{"compound": "copper germanate", "space_group": "P2_1/c", "method": "r²SCAN", "remark": "the magnetic order is undecided", "net magnetic moment [μB/atom]": 0.0}
{"compound": "SrBi2O6 (0001) surface", "space_group": "P-31m", "method": "r²SCAN", "surface energy [J/m2]": 0.7}
{"compound": "Y3U2Ru4", "space_group": "C2/m", "method": "r²SCAN", "computed band gap [eV]": 0.0}
{"compound": "CoSi3P3", "space_group": "P21", "method": "r2SCAN+rVV10", "computed band gap [eV]": 1.5, "experiment": "band gap = 1.46 eV (powder, diffuse reflectance)"}
{"compound": "Ti3Bi2", "space_group": "R-3m", "system": "(10-11) surface", "method": "r²SCAN", "surface energy [J/m2]": 0.9}
{"compound": "calcium metaplumbate (121) surface", "space_group": "Pnma", "method": "r²SCAN", "surface energy [J/m2]": 1.1}
{"compound": "Ca2TiPt7As3 (001) surface", "space_group": "I-4m2", "system": "slab: large", "method": "the study of adsorption in HSE06 (starting from r2SCAN's structures)", "adsorption energy of CO by HSE06 [eV]": -2.082}
{"compound": "scandium monoxide (031) surface", "space_group": "Pmmn", "method": "r²SCAN", "adsorption energy of whole H2 in r2SCAN [eV]": -0.18}
{"compound": "Y3FeGe3", "space_group": "C2/m", "method": "r²SCAN", "shear modulus [GPa]": 60, "Young's modulus [GPa]": 145}
{"compound": "ZrFe6Ge6", "space_group": "P6/mmm", "method": "r²SCAN", "density [g/cm³]": 7.92, "energy above competing phases [meV/atom]": -15, "cohesive energy [eV/atom]": 4.59, "states at Fermi level [per eV per atom]": 0.19}
{"compound": "HgBeTe2", "space_group": "I-42d", "method": "HSEsol", "formation energy [eV/atom]": -0.4}
{"compound": "ordered In0.25Ga0.75Sb", "space_group": "P-43m", "method": "r2SCAN+rVV10", "net magnetic moment [μB/atom]": 0.0}
{"compound": "ordered In0.75Al0.25N", "space_group": "Cm", "method": "HSE06", "net magnetic moment [μB/atom]": 0.0}
{"compound": "Ba2CaPd3O6", "space_group": "Fmmm", "system": "(111) surface", "method": "r²SCAN", "surface energy [J/m2]": 0.9}
{"compound": "Ni2Te4Br", "space_group": "R-3m", "method": "r2SCAN+rVV10", "shear modulus [GPa]": 21, "Young's modulus [GPa]": 55}
{"compound": "CdInF5", "space_group": "C2/c", "method": "r²SCAN", "computed band gap [eV]": 4.1}
{"compound": "barium sulfate", "space_group": "Pnma", "method": "PBEsol ΔSCF, scaled to measurement", "estimated energy of Ce³⁺'s lowest 4f-5d absorption [eV]": 4.63}
{"compound": "GaAlCl4", "space_group": "Pnna", "method": "r2SCAN+rVV10", "volume [Å³/atom]": 26}
{"compound": "Ag7Sn3", "space_group": "C2/m", "method": "r2SCAN+rVV10", "bulk modulus [GPa]": 91}
{"compound": "ilmenite TiSnO3", "method": "r²SCAN", "bulk modulus [GPa]": 32, "experiment": "bulk modulus = 23 GPa (synchrotron powder diffraction in a diamond anvil cell to 19 GPa)"}
{"compound": "Ca2Au3Sb", "space_group": "Pmm2", "method": "r²SCAN", "formation energy [eV/atom]": -0.8}
{"compound": "Mg2IrGe2", "space_group": "C2/m", "method": "r²SCAN", "volume [Å³/atom]": 18}
{"compound": "Ba5Ge2N6", "space_group": "C2/c", "system": "Zn on Ge's site", "method": "the study of a defect (r2SCAN, against HSE06's band edges)", "defect's formation energy in mid-gap, under the growth that favours it [eV]": 1.72, "defect's formation energy in mid-gap on its cheapest site, under the growth that favours it [eV]": 1.72}
{"compound": "SrCu4Sn2", "space_group": "I4/mcm", "method": "GGA-PBEsol", "computed band gap [eV]": 0.0}
{"compound": "Fe6Ga (10-10) surface", "space_group": "R-3m", "method": "r²SCAN", "surface energy [J/m2]": 2.4}
{"compound": "MnRuAs2", "space_group": "P2_1/m", "method": "r²SCAN", "largest atomic moment [μB]": 3.64, "magnetisation [T]": 0.00, "size of the spin polarisation at Fermi level [%]": 0.00, "lead of parallel spins over the best other order [meV per magnetic atom]": -99}
{"compound": "SrAg4Ga2", "space_group": "Cmmm", "method": "r2SCAN+rVV10", "volume [Å³/atom]": 20}
{"compound": "Sr2LaFe2O7", "space_group": "I4/mmm", "system": "neutral V_{O}", "method": "r2SCAN+U", "change of the net moment by a vacancy [μB]": 2}
{"compound": "TaSe5", "space_group": "Cmcm", "method": "r2SCAN+rVV10", "barrier to sliding [meV/Å²]": 4.18, "barrier to sliding, at the harder gap if there are two [meV/Å²]": 4.18}
{"compound": "MnVTe3 (11-26) surface", "space_group": "R-3", "method": "r2SCAN+rVV10", "work function [eV]": 5.1}
{"compound": "HfTeO5", "space_group": "C2/c", "method": "DD-r2SCANH with spin-orbit coupling", "excess of the least direct gap over the band gap by DD-r2SCANH [eV]": 0.20}
{"compound": "Y3AsTe2", "space_group": "I4/mmm", "method": "r²SCAN", "bulk modulus [GPa]": 67}